First-principles data

Crystal; Symmetry; System; Functional; Remark; Result; observed
InGaAlAs₃; P3m1; -; GFN1-xTB (tight binding); -; elastic stiffness coefficient c44 13.74 GPa; -
Tl₃BiV₂O₈; P3̄m1; -; PBE+U; -; average volume per atom 17.6 Å^3/atom; -
MoTi₂Si₆; P3̄m1; under 5 GPa; MACE-MPA-0 (machine-learned potential); -; average volume per atom 14.8 Å^3/atom; -
MoRu; P4/mmm; keeping the MoCu lattice; PBEsol; -; frequency of the lowest Γ-point optical mode (negative values denote imaginary frequencies) 168.9 cm⁻¹; -
HfTaC2; R-3m; -; SCAN; doubtful: it includes the strain energy of another functional's geometry; formation energy from the elements -0.91 eV/atom; -
SnCd2Se2Te; Immm; -; PBE; -; formation energy from the elements -0.43 eV/atom; -
Ga₂AlSb₃; Imm2; -; PET-MAD-S 1.6+D3(BJ) (machine-learned potential); without LO-TO splitting; ω_max(Γ) 321 cm⁻¹; -
FeVO₄; F222; keeping the FeNbO₄ lattice; PBE; -; "N(E) within ~0.4 eV of EF 0.162 states/eV per atom; maximum spin magnetic moment on a single atom 3.581 Bohr magnetons"; unstrained FeVO4 (P-1): ordered moment 4.51 μB (for Fe, the largest of three sites, along the ellipse's major axis, at 2 K, by neutron diffraction)
K₆Si₂O₇; P2₁/c; +3% isotropic strain within the (100) plane; PBE; -; calculated minimum vertical band gap 3.317 eV; -
CaCo2O4; C2/c; -; PBE; not the ground state; magnetic moment per atom 0.00 μ_B/atom; -
AlRh₂; I4/mmm; -; MACE-MPA-0 (machine-learned potential); -; frequency of the lowest Γ-point optical mode (negative values denote imaginary frequencies) 107.3 cm⁻¹; -
rutile TiO₂; P4₂/mnm; +3% isotropic strain within the (110) plane; GFN1-xTB (tight binding); -; "strain energy 17.34 meV atom⁻¹; mean in-plane stress σ∥ (positive = tensile) 9.388 GPa"; -
Sn2SSe; -; sheet, on the lattice of Ge2SSe; PBEsol; -; "avg. NN distance rNN 2.651 Å; thickness between the outermost atoms 3.294 Å; avg. 1NN shell distance (Sn site) 2.776 Å"; -
Hf2SSe3; P-3m1; +2% biaxial strain in the (0001) plane; CHGNet 0.3.0+D3(BJ) (machine-learned potential); -; average volume per atom 23.6 Å^3/atom; -
ordered Ge₀.₅Sn₀.₅O₂; Pmmm; -; r2SCAN; -; calculated minimum vertical band gap 1.366 eV; -
Be₁₂Co; I4/mmm; -; PBEsol; -; "unit cell dimension a 7.128 Å; unit-cell parameter c 4.069 Å; ρ 2.684 g/cc; avg. NN distance rNN 2.116 Å; shortest Be–neighbor distance in the first coordination shell 2.035 Å; longest Be bond length in the first coordination shell 2.569 Å"; a = 7.237, c = 4.249 Å (ThMn12 type), density 2.493 g/cm³ (X-ray density)